Calculated properties

RbNiBr3 [P63/mmc], on the lattice of RbNiCl3; PBE; computed E_gap 0.50 eV
tetragonal yttrium tantalate [P-4m2, no. 115]; PBEsol (remark: without LO-TO splitting); highest phonon wavenumber at q = 0 (without LO–TO splitting) 664 cm-1; vs observed: YTaO4 (C2/c): highest zone-centre phonon = 825 cm⁻¹ (powder, Raman at room temperature)
monoclinic Ge5Si7 [Cm, no. 8], +0.5% isotropic strain within the (001) plane; PBEsol; hole conductivity effective mass (directional harmonic mean) 0.165 m_0
monoclinic Al5InN6 [Cm, no. 8], uniaxial strain ε = -1% along [100]; PBEsol; mean atomic volume 11.2 Å³ per atom
Bi4Sb2Te5Se [P3m1]; HSE06+D3(BJ) (remark: doubtful: the gap is so narrow that the bands may be crossed or inverted); computed smallest valence-to-conduction band gap at the same k-point 0.137 eV
fluorite-type magnesium hydride; vdW-DF; mean atomic volume 9.2 Å³ per atom; vs observed: MgH2 (P42/mnm): volume = 10.27 Å³/atom (diffraction)
trigonal Au2Cd2O5 [P-3m1, no. 164]; RPBE+D3; computed E_gap 0.00 eV
tetragonal B2GaN4Sc [P-42m, no. 111], uniaxial strain ε = +1.6% along [110]; r2SCANh; computed E_gap 3.39 eV
RhCuAl2 [P4/mmm]; PBE; density 6.755 g/cm3; mean nearest-neighbour distance 2.600 Å; a-axis length 3.000 Å; unit-cell parameter c 6.019 Å; ⟨d⟩ from the Rh site to its 8 NNs 2.602 Å
rhombohedral Cu2NiPt [R-3m, no. 166]; EAM (force field); stiffness matrix element C44 44.70 GPa; ν_H 0.350; longitudinal acoustic velocity (polycrystalline average) 4.104 km/s; S-wave velocity of the polycrystalline material 1.970 km/s; Debye temperature from elastic constants 287.2 K
monoclinic Al5GaP6 [Cm, no. 8], uniaxial strain ε = -0.8% along [010]; SevenNet-0 (machine-learned potential); mean atomic volume 20.8 Å³ per atom
proustite silver thioarsenite, ε = +3% along [0001], all other strain components zero; PBEsol; mean nearest-neighbour distance 2.351 Å; minimum first-shell coordination distance d_min of As 2.302 Å; longest As–neighbour distance in the first coordination sphere 2.302 Å
trigonal MoNbS3Se [P3m1, no. 156], +2.4% isotropic strain within the (0001) plane; GFN1-xTB (tight binding); mean atomic volume 18.1 Å³ per atom
O4PbSn3, two-dimensional (2D) nanosheet, uniaxial strain ε_yy = -1.6%, y in-plane and ⊥ shortest lattice vector; PBEsol (remark: doubtful); CBM depth below vacuum 2.72 eV
O2PbSn, two-dimensional (2D) nanosheet; PBE; a-axis length 4.171 Å; b-axis lattice constant 7.427 Å; mean nearest-neighbour distance 2.229 Å; vertical distance between the top and bottom atoms 2.462 Å
cubic CCo3Hg [Pm-3m, no. 221]; optB88-vdW (remark: doubtful: it includes the strain energy of another functional's geometry); ΔE_f 0.10 eV atom⁻¹
cubic Au2NaRb [Fm-3m, no. 225]; rev-vdW-DF2; mean atomic volume 28.3 Å³ per atom
In3SbS2Se4 [Cm], +0.5% uniaxial strain along [100]; PBE+D3(BJ); mean atomic volume 25.2 Å³ per atom
orthorhombic GeNi2Si [Pmn21, no. 31], uniaxial strain ε = +1% along [010]; PBEsol; a-axis length 3.350 Å; b-axis lattice constant 5.303 Å; unit-cell parameter c 5.631 Å; density 7.241 g/cm3; mean nearest-neighbour distance 2.299 Å; minimum first-shell coordination distance d_min of Ge 2.340 Å
Bi3S6Sb, two-dimensional (2D) nanosheet; PBE (remark: doubtful); E_vac − E_VBM 6.15 eV
orthorhombic GaInSeTe [Amm2, no. 38]; PBE; ΔE_f -0.39 eV atom⁻¹
cubic Ti3Zn [Pm-3m, no. 221], in the Ti3Au lattice; PBEsol; Fermi velocity averaged over the Fermi surface 1.847 10⁵ m/s; modulus of rigidity (Hill average) 51.87 GPa; modulus of elasticity (Hill average) 132.8 GPa; stiffness matrix element C11 158.2 GPa; stiffness matrix element C12 72.26 GPa; stiffness matrix element C44 58.84 GPa
orthorhombic Al3As2Ga2P3 [Imm2, no. 44]; HSE06@PBE; computed smallest valence-to-conduction band gap at the same k-point 2.285 eV
orthorhombic Cr2La4O19Os4 [I222, no. 23]; r2SCAN; magnetic moment per atom 0.00 μ_B/atom